Simulation summary

Measurements on DyFeSi (P4/nmm) find a saturation moment per atom of 1.73 μB (PbFCl type). Within hybrid DFT (HSE06), DyFeSi (space group P4/nmm) is found to have a net magnetic moment of 1.9 μB per atom. Ce replacing W (CeW) in 2H-WSe2 (1 of 8 replaced) was studied in rVV10, where its substitution energy equals 0.0 eV. The (100) surface plane of ScLiK2Cl6 (space group #87) (thickness t = 3.4 Å) was studied in DFT (r2SCAN), where its surface energy equals 0.4 J/m². Within DFT (r2SCAN), Au replacing Pt (AuPt) in PdPtMg2 (space group #65) (1 of 8 replaced) is found to have a density of states within about 0.4 eV of the Fermi level of 0.254 states/eV per atom. Within HSEsol, a neutral native Se interstitial (Se_i) in AlSbSe4 (space group #12) (36-site supercell) is found to have a density of states within about 0.4 eV of the Fermi level of 0.243 states/eV per atom. Within mBEEF, Co3FeNbZr (space group #160) (remark: doubtful) is found to have a net magnetic moment of 0.7 μB per atom. Zr replacing Bi (ZrBi) (6-fold site) in laitakarite (Bi4Se3) (1 of 16 replaced) was studied in DFT-PBEsol, where its calculated gap between filled and empty levels equals 0.000 eV. The (010) surface plane of BiGaSr (space group #62) (thickness t = 9.7 Å) was studied in vdW-DF3-opt1, where its electron affinity equals 3.7 eV. Neutral interstitial Ar (Ar_i) in InPt4Hf (space group #11) (24-atom supercell, referenced to the pure elements) was studied in SOGGA11 (remark: doubtful: it includes the strain energy of another functional's geometry), where its formation energy equals 7.5 eV. The (11-20) surface plane of AgAuPdLa (space group #160) (thickness t = 11.5 Å) was studied in DFT (r2SCAN), where its surface energy equals 1.0 J/m². Within r2SCAN+rVV10, Ti3Sc (space group #63) is found to have a density of states within about 0.2 eV of the Fermi level of 0.822 states/eV per atom. A neutral native Ca interstitial (Ca_i) in GaMgCa6 (space group #139) (32-site supercell) was studied in DFT (r2SCAN) (remark: doubtful: a label or description may not fit the structure that was computed), where its largest shift of a host atom equals 2.931 Å. The (001) surface plane of CaCs4F5 (space group #87) (thickness t = 4.5 Å) was studied in DFT-PBEsol, where its surface energy equals 0.2 J/m². Within DFT-PBEsol, the (001) surface plane of Ru6NbHf5 (space group #71) (thickness t = 20.3 Å) is found to have a surface energy of 2.3 J/m². Within DFT (r2SCAN), Ga3In5Te2Se4S2 (space group #6) is found to have a calculated band gap of 1.0 eV. YRhPdZn (space group F-43m) was studied in DFT (r2SCAN), where its volume equals 17 Å³ per atom. Cu replacing Hg (CuHg) (site 3 of 3) in Zn3Hg3SeTe5 (space group #6) (1 of 6 replaced) was studied in PBEsol+D3(BJ) (remark: doubtful: it includes the strain energy of another functional's geometry), where its substitution energy equals 0.7 eV. Within hybrid DFT (HSE06), the (001) surface plane of CuNaF3 (space group #62) (thickness t = 8.1 Å) (remark: doubtful: two programs disagree under PBEsol) is found to have a largest spin moment on one atom of 0.833 μB. Within DFT-PBEsol, Si replacing Ga (SiGa) in Al3Ga2Mg2 (space group #12) (1 of 8 replaced) is found to have a substitution energy of 0.2 eV. Within DFT (LDA), Ta substituting for Nb in Sr2NbN3 (space group C2/c) (1 in 4) (remark: doubtful: it includes the strain energy of another functional's geometry) is found to have a substitution energy of -0.6 eV. Measurements on YbPt3 (Pm-3m) find a volume of 16.55 Å³/atom (diffraction). YbPt3 (space group Pm-3m) was studied in DFT (r2SCAN) (remark: doubtful), where its volume equals 17 Å³ per atom. The (100) surface plane of Pd2NpGe2 (space group #139) (thickness t = 4.1 Å) was studied in DFT (LDA), where its work function equals 4.5 eV. V3C (space group #59) was studied in PET-OMat-S (machine-learned potential), where its formation energy equals -0.3 eV per atom. Ni substituting for Cu in CuPSe (space group Pnma) (1 in 8) was studied in PET-OMat-S (machine-learned potential), where its substitution energy equals 0.1 eV. Within hybrid DFT (HSE06), the (100) surface plane of PtCaBa (space group #129) (thickness t = 11.8 Å) (remark: doubtful: it includes the strain energy of another functional's geometry) is found to have a surface energy of 0.4 J/m². Within hybrid DFT (HSE06), a neutral native Li interstitial (Li_i) in Li3SbNi2O6 (space group #12) (36-site supercell) is found to have a calculated gap between filled and empty levels of 0.951 eV, a net spin moment of the cell of 11 μB and a largest spin moment on one atom of 1.728 μB. A neutral native Ca interstitial (Ca_i) in CuCa2N2 (space group #139) (25-site supercell) was studied in DFT (LDA) (remark: doubtful: the average over energy may be far from the value at the Fermi level itself, and can even change the other way), where its density of states within about 0.4 eV of the Fermi level equals 0.556 states/eV per atom. Within DFT (r2SCAN), In replacing Co (InCo) in Co2MnGe (space group #225) (1 of 16 replaced) is found to have a substitution energy of 2.6 eV. The (010) surface plane of Co2Sc7S2 (space group #44) (thickness t = 13.5 Å) was studied in hybrid DFT (HSE06), where its work function equals 3.6 eV. Within rVV10+SOC, the (001) surface plane of VNbB (space group #139) (thickness t = 13.0 Å) is found to have a work function of 4.1 eV. Within DFT (r2SCAN), the (010) surface plane of ZnBe2Te3 (space group #9) (thickness t = 12.2 Å) is found to have a surface energy of 0.4 J/m². A 2D sheet of Pt2SnO6 (space group #12) (2-layer) was studied in r2SCAN+D3(BJ), where its cleavage energy equals 0.5 J/m².